Simulation summary

We ran r2SCAN on Ca6 Pd5 [#12] and found that its shear modulus G is 16 GPa and its Young's modulus is 43 GPa. We ran r2SCAN on Tb4GeSi3 [Pmm2] and found that its shear modulus G is 67 GPa and its Young's modulus is 162 GPa. We ran r2SCAN on Sc4ZrN5 [Immm] and found that its shear modulus G is 174 GPa and its Young's modulus is 414 GPa. We ran PBEsol on N2 Si1 Ti3 [#194] and found that its shear modulus G is 140 GPa and its Young's modulus is 346 GPa. When brannerite-type ZnV2O6 [C2/m] is calculated with r2SCAN+U, the shear modulus G is 38 GPa and the Young's modulus is 95 GPa. When Ru12 Si7 U2 [#174] is calculated with r2SCAN, the shear modulus G is 92 GPa and the Young's modulus is 242 GPa. In experiments on U (Cmcm), the shear modulus is 82.77 GPa (averaged experimental value referred to 0 K) and the Young's modulus is 208 GPa (orthorhombic, 298 K). When orthorhombic U is calculated with r2SCAN, the shear modulus G is 122 GPa and the Young's modulus is 292 GPa. When Hf1 Zr1 [#187] is calculated with r2SCAN, the shear modulus G is 53 GPa and the Young's modulus is 135 GPa. We ran r2SCAN on Ba3 O8 Ti3 [#65] and found that its shear modulus G is 97 GPa and its Young's modulus is 241 GPa. We ran LDA on Ca2 In1 N1 [#63] and found that its shear modulus G is 36 GPa and its Young's modulus is 89 GPa. When Cd8Zn23CoTe32 [P-42m] is calculated with PBEsol, the shear modulus G is 21 GPa and the Young's modulus is 54 GPa. We ran r2SCAN on Fe3Co4Ga [Im-3m] and found that its shear modulus G is 114 GPa and its Young's modulus is 288 GPa. When As5 Br1 Sr8 [#82] is calculated with r2SCAN+rVV10, the shear modulus G is 25 GPa and the Young's modulus is 61 GPa. We ran r2SCAN+D4 on Te2SeO7 [Pmn21] and found that its shear modulus G is 20 GPa and its Young's modulus is 49 GPa. As measured, Mn6Ni16Si7 (Fm-3m) has a Young's modulus of 220 GPa (polycrystal, Berkovich nanoindentation). When Mn6Ni16Si7 [Fm-3m] is calculated with r2SCAN, the shear modulus G is 93 GPa and the Young's modulus is 238 GPa. When B4 Mo3 Ti3 [#38] is calculated with r2SCAN, the shear modulus G is 193 GPa and the Young's modulus is 462 GPa. When LiSn3 [Pm-3m] is calculated with r2SCAN+rVV10, the shear modulus G is 9 GPa and the Young's modulus is 24 GPa. When Bi16 Nb1 O48 Sc15 [#1] is calculated with r2SCAN, the shear modulus G is 43 GPa and the Young's modulus is 110 GPa. When Be1 F1 P1 Sr1 [#129] is calculated with r2SCAN, the shear modulus G is 46 GPa and the Young's modulus is 115 GPa. When Cu2 La3 [#139] is calculated with r2SCAN, the shear modulus G is 20 GPa and the Young's modulus is 52 GPa. We ran r2SCAN on Ir1 Ni1 Tb2 [#11] and found that its shear modulus G is 34 GPa and its Young's modulus is 90 GPa. We ran r2SCAN+rVV10 on Bi2WO6 [Pca21] and found that its shear modulus G is 56 GPa and its Young's modulus is 129 GPa. When N1 Nb3 Si1 [#63] is calculated with r2SCAN, the shear modulus G is 124 GPa and the Young's modulus is 317 GPa. When MgV4O10 [P21/m] is calculated with r2SCAN, the shear modulus G is 30 GPa and the Young's modulus is 79 GPa.